Simulation summary

1. rock salt aluminum arsenide (Fm-3m, #225): r2SCAN cell volume per atom 18.2 Å³ per atom; vs measured: AlAs (F-43m): volume 22.67 Å³/atom (diffraction)
2. Mg4ZnO5 (Immm, #71), point defect N_{O} (site 1 of 3), 1 in every 25 substituted: HSE06 theoretical largest E_g near the Fermi energy 3.175 eV, theoretical HOMO-LUMO energy gap ΔE_HL 1.582 eV, total spin magnetic moment of the cell 1 μB, largest on-site spin moment 0.521 μB